Formula & Symmetry & System & measured & Method & Remark & Result \\
\hline
SnGeHf$_{2}$O$_{8}$ & Cmm2 & 2 GPa & - & PET-OMat-S (machine-learned potential) & - & cell volume per atom 11.8 Å³/atom \\
InAlN2 & P3m1 & - & Al0.5In0.5N (alloy, wurtzite, P63mc): optical gap 2.56 eV (film, sputtered on sapphire, degenerate n-type 10^20-10^21 cm-3, Burstein-Moss shifted) & hybrid DFT (HSE06) & - & calculated E$_{g}$ (direct) 2.053 eV \\
Cs$_{2}$NaCrF$_{6}$ & Fm$\bar{3}$m & - & - & MACE-MPA-0 (machine-learned potential) & - & compression modulus 35 GPa \\
AgCo$_{2}$Al$_{3}$ & P2/m & - & - & PET-OMat-S (machine-learned potential) & without LO-TO splitting & maximum zone-center phonon frequency (no LO-TO splitting) 351 1/cm \\
Tl2CO3 & C2/m & +4.5% biaxial strain in the (010) plane & - & DFT (PBEsol) & - & calculated band gap 2.32 eV \\
In$_{2}$TeSe & - & atomically thin sheet, biaxial strain ε$_{∥}$ = +1.5% & - & DFT (r2SCAN) & - & strain energy 3.408 meV per atom; avg. in-plane σ$_{2D}$ (tension > 0) 0.926 N/m \\
MoReSe$_{4}$ & P$\bar{6}$m2 & 3 GPa & - & DFT (r2SCAN) & - & near-Fermi-level density of states (DOS, window half-width ≈ 0.2 eV) 0.472 states/eV per atom \\
yttrium monosulphide (YS) & Fm$\bar{3}$m & in the ScS lattice & - & SCAN & - & near-Fermi-level density of states (DOS, window half-width ≈ 0.2 eV) 0.357 states/eV per atom; mean Fermi velocity ⟨v$_{F}$⟩ 10.65 10⁵ m/s \\
AgNaO & P4/mmm & - & - & SevenNet-0 (machine-learned potential) & - & compression modulus 51 GPa \\
ScAl$_{3}$N$_{4}$ & P3m1 & - & - & SevenNet-l3i5+D3(BJ) (machine-learned potential) & without LO-TO splitting & maximum zone-center phonon frequency (no LO-TO splitting) 821 1/cm \\
Ag$_{3}$Zn$_{3}$Sn$_{2}$ & Pmm2 & shear strain of +3.38% between the [010] and [001] directions & - & PET-MAD-S 1.6 (machine-learned potential) & doubtful: it relaxed to a cell whose proportions differ from the given one's by over 8% & strain energy -0.259 meV per atom; shearing stress -0.083 GPa \\
GeSiO$_{4}$ & C2 & -1.2% isotropic strain within the (001) plane & - & rigid-ion Morse (force field) & - & strain energy 1.738 meV per atom; average in-plane stress (tensile positive) -1.219 GPa \\
Pb$_{2}$Si$_{6}$C$_{7}$Ge & P3m1 & - & - & DFT (PBEsol) & - & cell volume per atom 13.7 Å³/atom \\
CoPtCu & P3m1 & - & - & DFT (PBE) & - & near-Fermi-level density of states (DOS, window half-width ≈ 0.2 eV) 0.915 states/eV per atom; spin polarization near the Fermi level -62.27 %; maximum atom-resolved spin moment 1.771 μ_B \\
BaAl$_{4}$ & I4/mmm & +4.5% isotropic strain within the (001) plane & - & DFT (r2SCAN) & - & calculated band gap 0.00 eV \\
Pb$_{3}$Si$_{3}$N$_{8}$ & Pm & - & - & DFT (PBE) & - & lattice parameter a 8.215 angstrom; length of lattice vector b 3.195 angstrom; length of lattice vector c 8.644 angstrom; mass per unit volume 6.790 g/cm³; average distance from each atom to its closest neighbor 1.865 angstrom; β (conventional cell) 118.2 degrees \\
KRbY$_{2}$Cd$_{2}$As$_{4}$ & Cm & - & - & DFT (PBEsol) & - & lattice parameter a 14.97 angstrom; length of lattice vector b 4.127 angstrom; length of lattice vector c 8.536 angstrom; mass per unit volume 5.207 g/cm³; average distance from each atom to its closest neighbor 2.865 angstrom; β (conventional cell) 90.08 degrees \\
LaGaPb & P63/mmc & - & - & DFT (PBEsol) & - & near-Fermi-level density of states (DOS, window half-width ≈ 0.2 eV) 0.318 states/eV per atom \\
orthorhombic ZnSiN2 & Pna21 & - & - & HSE06@PBE & - & calculated band gap 4.67 eV \\
B1 thulium monoantimonide & - & - & a = 6.083 Å (NaCl type) & DFT (PBEsol) & - & lattice parameter a 6.120 angstrom; mass per unit volume 8.424 g/cm³; average distance from each atom to its closest neighbor 3.060 angstrom \\
alpha-LiH2N & I-4 & -3% biaxial strain in the (110) plane & - & HSE06@PBE & - & calculated E$_{g}$ (direct) 5.138 eV \\
Ta$_{3}$NbO$_{10}$ & Pm & shear strain of +1.5% between the [100] and [001] directions & - & HSE06@PBE & - & calculated E$_{g}$ (direct) 4.694 eV \\
Mn$_{6}$AgAlC$_{2}$ & P4/mmm & - & - & DFT (PBEsol) & - & cell volume per atom 11.1 Å³/atom \\
Li$_{2}$Mn$_{3}$SbO$_{8}$ & C2/m & - & - & DFT (PBE) & - & near-Fermi-level density of states (DOS, window half-width ≈ 0.4 eV) 0.180 states/eV per atom; spin polarization near the Fermi level 15.06 %; maximum atom-resolved spin moment 3.579 μ_B \\
indium(II) telluride (InTe) & P6$_{3}$/mmc & - & InTe (P63/mmc): band gap 2.1 eV (film, 1 layer, scanning tunnelling spectroscopy) & GW (G0W0@PBEsol) & doubtful: the step to a band edge, which was taken from another method's bands, may not hold here & calculated band gap 0.61 eV \\
K2Ni3SbO8 & R-3m & - & - & DFT (PBEsol) & - & mass per unit volume 4.760 g/cm³; average distance from each atom to its closest neighbor 2.054 angstrom; lattice parameter a 6.306 angstrom; length of lattice vector c 15.31 angstrom; K-site bond length averaged over the 4 nearest neighbours 2.329 angstrom \\
Pb3Zn3S5Se & P3m1 & on the lattice of Hg3Zn3S5Se & - & DFT (PBEsol) & - & average distance from each atom to its closest neighbor 2.415 angstrom; Pb-site bond length averaged over the 4 nearest neighbours 2.691 angstrom \\
InGaAlP3 & Imm2 & +1.5% biaxial strain in the (001) plane & - & GLLB-SC & - & calculated band gap 2.25 eV \\
RbAu$_{5}$ & P6/mmm & - & - & PET-OMAD-S (machine-learned potential) & - & ΔE$_{f}$ -0.14 eV/atom \\
spinel cadmium aluminum oxide & - & - & - & SevenNet-0+D3(BJ) (machine-learned potential) & - & compression modulus 183 GPa \\
rock salt tantalum(IV) carbide & Fm$\bar{3}$m & - & density 14.48 g/cm³ (theoretical (fully dense)), a = 4.455 Å (face-centred cubic) & DFT (PBE) & - & mass per unit volume 14.27 g/cm³; average distance from each atom to its closest neighbor 2.239 angstrom; lattice parameter a 4.479 angstrom; Ta-site bond length averaged over the 6 nearest neighbours 2.239 angstrom \\
NbMoSe2Te2 & - & sheet & - & DFT-LDA & - & near-Fermi-level density of states (DOS, window half-width ≈ 0.2 eV) 0.480 states/eV per atom \\